indium magnesium antimonide InMgSb [No. 160], -2.4% isotropic strain within the (0001) plane
functional: r²SCAN
volume per atom: 27.0 Å³ per atom

intermetallic Co$_{3}$Ni$_{5}$ [No. 123]
functional: r²SCAN
volume per atom: 10.6 Å³ per atom

Mg2Sc2Ta [I4/mmm]
functional: PBEsol
volume per atom: 21.4 Å³ per atom

titanium ruthenium silicide Ti$_{2}$RuSi$_{2}$ [No. 127], under uniaxial strain of -1.6% in the [100] direction
functional: PBEsol
volume per atom: 14.2 Å³ per atom

C$_{4}$H$_{10}$O [No. 1], pressurized to 3 GPa
functional: HSE06+D3(BJ)
volume per atom: 6.4 Å³ per atom
measured: C4H10O (P1) at ambient pressure: volume = 7.99 Å³/atom (110 K, diffraction)

titanium boride TiB [No. 62], +1.2% isotropic strain within the (010) plane
functional: rVV10
volume per atom: 10.9 Å³ per atom
measured: unstrained TiB (Pnma): volume = 10.67 Å³/atom (diffraction)

Cr$_{2}$CN [No. 51]
functional: PBEsol
volume per atom: 8.0 Å³ per atom

platinum manganese lead oxide PtMnPb$_{2}$O$_{6}$ [No. 148]
functional: PET-OMat-S (machine-learned potential)
volume per atom: 13.2 Å³ per atom

vanadium tungsten boride VWB$_{4}$ [No. 47], under uniaxial strain of -1% in the [100] direction
functional: PBEsol
volume per atom: 8.2 Å³ per atom

rhodium palladium arsenide RhPdAs [No. 129]
functional: HSE06
volume per atom: 15.3 Å³ per atom

intermetallic NiAgCu$_{6}$ [No. 25], +1% isotropic strain within the (010) plane
functional: EAM (force field)
volume per atom: 12.8 Å³ per atom

Cu$_{2}$HgSnS$_{2}$Te$_{2}$ [No. 42]
functional: r2SCAN+D3(BJ)
volume per atom: 25.2 Å³ per atom

copper gallium aluminum telluride CuGa$_{4}$AlTe$_{8}$ [No. 111], under uniaxial strain of -3% in the [001] direction
functional: HSE06
volume per atom: 30.0 Å³ per atom

LaRu2FeO6 [R3]
functional: SevenNet-l3i5 (machine-learned potential)
volume per atom: 11.9 Å³ per atom

ordered Mg$_{0.75}$Zn$_{0.25}$S [No. 215]
functional: HSE06
volume per atom: 21.9 Å³ per atom

lead tin selenide Pb$_{5}$SnSe$_{6}$ [No. 164], under uniaxial strain of +1% in the [0001] direction
functional: PBEsol
volume per atom: 28.0 Å³ per atom

MnCu14Ge [P4/mmm]
functional: r²SCAN
volume per atom: 11.9 Å³ per atom

NaAgC$_{2}$N$_{2}$ [No. 166]
functional: PET-MAD-S 1.6 (machine-learned potential)
volume per atom: 17.1 Å³ per atom
measured: NaAgC2N2 (C2/c): volume = 17.61 Å³/atom (diffraction)

Hf5C4O [R-3m]
functional: HSE06
volume per atom: 12.4 Å³ per atom

strontium copper oxide SrCu$_{7}$O$_{12}$ [No. 204]
functional: MACE-MPA-0 (machine-learned potential)
volume per atom: 10.1 Å³ per atom

BiAs$_{3}$Se$_{6}$ [No. 11], +1.5% isotropic strain within the (001) plane
functional: HSE06
volume per atom: 27.0 Å³ per atom

Al$_{6}$GaP$_{4}$As$_{3}$ [No. 160]
functional: GFN1-xTB (tight binding)
volume per atom: 21.7 Å³ per atom

Cu$_{2}$ZnSiSSe$_{3}$ [No. 8], ordered, space group Cm, 67% unlike pairs
functional: r²SCAN
volume per atom: 20.3 Å³ per atom

barium niobium molybdenum oxide Ba$_{2}$NbMoO$_{6}$ [No. 225], pressurized to 5 GPa
functional: MACE-MPA-0 (machine-learned potential)
remark: not the ground state
volume per atom: 14.1 Å³ per atom